Simulation summary

According to PBEsol, delafossite RhPdO2 has an average volume per atom of 11.8 Å³/atom.
At the HSE06 level, Zn3V2O8 [P-1] shows a computed electronic band gap of 4.26 eV. Experiment gives Zn3V2O8 (Cmce) a band gap of 2.96 eV (powder, UV-vis absorption edge with integrating sphere).
According to PET-OMAD-S (machine-learned potential), La2B3C [Imm2] has a lowest zone-centre optic mode frequency (negative when imaginary) of 104.2 cm-1.
At the r2SCAN level, InGa3N4 [P-4m2] (+0.75% uniaxial strain along [100]) shows a unit-cell edge length c of 9.275 angstrom, a ρ of 6.340 g/cm^3, an average nearest-neighbor distance of 1.986 angstrom, a d_min(N–first shell) of 1.961 angstrom, a longest center-to-vertex distance in the N coordination polyhedron of 2.137 angstrom and an average transverse strain of -0.200 %.
According to PET-OMat-S (machine-learned potential), Pt4Al3GaGe4 [P-43m] has a transverse sound velocity v_t of the polycrystalline aggregate of 1.598 km/s and an elastic-constant Debye temperature T_D of 205.6 K.
According to PET-OMAD-S (machine-learned potential), alpha-strontium metasilicate [C2/c] ((100)-plane biaxial strain: +1.6%, cell clamped out of plane) has a lowest zone-centre optic mode frequency (negative when imaginary) of 78.14 cm-1.
According to r2SCAN+SOC, TaHfWMo [P4mm] has an average volume per atom of 17.5 Å³/atom.
At the MS-B86bl level, scandium dioxide [P-1] shows a density of states within about 0.2 eV of the Fermi energy of 0.318 states/eV per atom.
At the r2SCAN level, HgIn2SnI4 [C2/m] shows a mean nearest-neighbour (NN) distance of indium for a coordination number of 8 of 3.520 angstrom.
According to PBEsol, Sr2CaInN [P4/mmm] has a formation enthalpy of -0.57 eV atom⁻¹.
According to PBEsol, CuZnAl4 [I41/amd] (remark: without LO-TO splitting) has a maximum zone-center phonon frequency (no LO-TO splitting) of 326 cm-1.
According to vdW-DF2, MgAcSiBr [R-3m] has an average volume per atom of 32.5 Å³/atom.